Simulation summary

Experiment gives Pt5La (P6/mmm) a volume of 18.42 Å³/atom (diffraction). When Pt₅La in P6/mmm, hexagonal is calculated with r²SCAN, the volume is 19 Å³/atom. When HfAg₂O₃ in C2/m, monoclinic is calculated with r²SCAN, the volume is 15 Å³/atom. When W₂ULi₂O₁₀ in P1̄, triclinic is calculated with r²SCAN, the volume is 15 Å³/atom. When Al₄SmC₃N in C2/m, monoclinic is calculated with r²SCAN, the volume is 12 Å³/atom.